Computed values

Within PBEsol, CsKAg2ZrS4 (P2) is found to have a lowest Γ-point phonon frequency excluding acoustic modes (imaginary reported as negative) of 26.03 1/cm, a one-third of the trace of the high-frequency dielectric tensor of 4.923 and a zero-frequency electronic refractive index (directional average) of 2.219.

Within MACE-MPA-0 (machine-learned potential), TlSbF₄ (C2) ((001)-plane biaxial strain: +2%) is found to have a lowest Γ-point phonon frequency excluding acoustic modes (imaginary reported as negative) of 33.83 1/cm.

Within PBEsol, Cd3HgSn4S4 (Cm) (+1% uniaxial strain along [001]) is found to have a lowest Γ-point phonon frequency excluding acoustic modes (imaginary reported as negative) of 25.43 1/cm.

vanadium arsenide (I4₁md) was studied in PBEsol, where its lowest Γ-point phonon frequency excluding acoustic modes (imaginary reported as negative) equals 161.8 1/cm.

Within PBEsol, Ge4SSe2Te (Cmmm) is found to have a lowest Γ-point phonon frequency excluding acoustic modes (imaginary reported as negative) of -88.69 1/cm.

LiYPtSi (F-43m) was studied in vdW-DF-cx, where its lowest Γ-point phonon frequency excluding acoustic modes (imaginary reported as negative) equals 146.6 1/cm.

Within r²SCAN, cobalt digermanide (Cmce) ((100)-plane biaxial strain: +1.5%) is found to have a lowest Γ-point phonon frequency excluding acoustic modes (imaginary reported as negative) of 114.0 1/cm.

Within r²SCAN, Ta₂ZrCN₂ (P3m1) is found to have a lowest Γ-point phonon frequency excluding acoustic modes (imaginary reported as negative) of 89.59 1/cm.

SrRhO₃ (Imma) was studied in PET-OMat-S (machine-learned potential), where its lowest Γ-point phonon frequency excluding acoustic modes (imaginary reported as negative) equals 84.89 1/cm.

In the lab, GaS (P63/mmc) shows a thermal conductivity of 10 W/(m K) (single crystal, in the basal plane, 295 K, steady-state heat flow). gallium(II) sulfide (R3̄m) was studied in rev-vdW-DF2, where its lowest Γ-point phonon frequency excluding acoustic modes (imaginary reported as negative) equals 73.56 1/cm, its average κL at 300 K equals 19.30 W/m-K, its phonon thermal conductivity κph in the plane normal to c at 300 K equals 27.76 W/m-K, its c-axis phonon thermal conductivity κph at T = 300 K equals 2.392 W/m-K and its isotropic average of the lattice thermal conductivity tensor at 300 K in the absence of isotopic disorder equals 20.24 W/m-K.

Within SevenNet-0 (machine-learned potential), Ba₂N₂H (C2/c) is found to have a lowest Γ-point phonon frequency excluding acoustic modes (imaginary reported as negative) of 62.93 1/cm.

InAlO3 (C2/m) was studied in r2SCAN+D3(BJ), where its lowest Γ-point phonon frequency excluding acoustic modes (imaginary reported as negative) equals 103.8 1/cm.

Within r²SCAN, RbNaMgO₂ (C2/c) is found to have a lowest Γ-point phonon frequency excluding acoustic modes (imaginary reported as negative) of 62.77 1/cm, a one-third of the trace of the high-frequency dielectric tensor of 2.836 and a zero-frequency electronic refractive index (directional average) of 1.684.

Within r²SCAN, Ga₄SiO₄ (I4̄) is found to have a lowest Γ-point phonon frequency excluding acoustic modes (imaginary reported as negative) of 124.4 1/cm, a one-third of the trace of the high-frequency dielectric tensor of 5.230 and a zero-frequency electronic refractive index (directional average) of 2.287.

Within WC, CaGeN (P4/nmm) (+3% [001] uniaxial strain) is found to have a lowest Γ-point phonon frequency excluding acoustic modes (imaginary reported as negative) of 119.7 1/cm.

Within SevenNet-l3i5 (machine-learned potential), ordered Hg₀.₂₅Mg₀.₇₅S₀.₅Te₀.₅ (P3m1) is found to have a lowest Γ-point phonon frequency excluding acoustic modes (imaginary reported as negative) of 26.00 1/cm.

Within r2SCAN+D3(BJ), iodine trichloride (P1̄) is found to have a lowest Γ-point phonon frequency excluding acoustic modes (imaginary reported as negative) of 53.26 1/cm.

α-TiPt ((001)-plane biaxial strain: -2%) was studied in HSE06, where its lowest Γ-point phonon frequency excluding acoustic modes (imaginary reported as negative) equals 75.74 1/cm.

ScPtLi₂ (P4/mmm) (pressurized to 10 GPa) was studied in HSE06, where its lowest Γ-point phonon frequency excluding acoustic modes (imaginary reported as negative) equals 103.5 1/cm.

Within PBEsol, SrNiAuGa (R3m) is found to have a lowest Γ-point phonon frequency excluding acoustic modes (imaginary reported as negative) of 76.22 1/cm.

IrPt₄ (I4/m) (+1% [110] uniaxial strain) was studied in MACE-MPA-0 (machine-learned potential), where its lowest Γ-point phonon frequency excluding acoustic modes (imaginary reported as negative) equals 84.60 1/cm.

ordered SrSe₀.₂₅Te₀.₇₅ (Cmmm) was studied in WC, where its lowest Γ-point phonon frequency excluding acoustic modes (imaginary reported as negative) equals 50.11 1/cm.

Within PBEsol, NbAu (P4/nmm) is found to have a lowest Γ-point phonon frequency excluding acoustic modes (imaginary reported as negative) of 53.86 1/cm.

LiNbO3-type zinc metatitanate (R3c) ((0001)-plane biaxial strain: -3%) was studied in r²SCAN, where its lowest Γ-point phonon frequency excluding acoustic modes (imaginary reported as negative) equals 141.1 1/cm, its one-third of the trace of the high-frequency dielectric tensor equals 5.493, its zero-frequency electronic refractive index (directional average) equals 2.344 and its birefringence (ne − no) equals -0.078.

Within PBEsol, Hf6PtAl2 (P-62m) (-1% biaxial strain in the (11-20) plane) is found to have a lowest Γ-point phonon frequency excluding acoustic modes (imaginary reported as negative) of 81.02 1/cm.

Within SevenNet-0 (machine-learned potential), Sr3PbO4 (Pm-3m) is found to have a lowest Γ-point phonon frequency excluding acoustic modes (imaginary reported as negative) of -222.0 1/cm.

gallium niobate (C2/m) was studied in r²SCAN, where its lowest Γ-point phonon frequency excluding acoustic modes (imaginary reported as negative) equals 110.8 1/cm.

ZrZnCu₄ (F4̄3m) (lattice fixed to that of ZrAuCu₄) was studied in HSE06, where its lowest Γ-point phonon frequency excluding acoustic modes (imaginary reported as negative) equals 96.71 1/cm.

Within rVV10, HfSnS₂Te₂ (P3m1) (uniaxial strain ∥ [112̄0]: +3%, transverse dimensions constant) is found to have a lowest Γ-point phonon frequency excluding acoustic modes (imaginary reported as negative) of 13.95 1/cm.

SrZnC₂O₆ (R3̄) was studied in BEEF-vdW, where its lowest Γ-point phonon frequency excluding acoustic modes (imaginary reported as negative) equals 82.14 1/cm.

Within PBEsol, Mo₂Al (I4/mmm) is found to have a lowest Γ-point phonon frequency excluding acoustic modes (imaginary reported as negative) of 178.3 1/cm, a basal-plane ρe-ph at 300 K of 45.36 μΩ-cm, a c-axis electron-phonon resistivity at 300 K of 33.49 μΩ-cm, an electron-phonon coupling constant λ of 1.052 and an electronic mean free path ℓ at 300 K of 3.028 nm.

Within HSE06+D3, LaFBrI (R3m) is found to have a lowest Γ-point phonon frequency excluding acoustic modes (imaginary reported as negative) of 74.16 1/cm.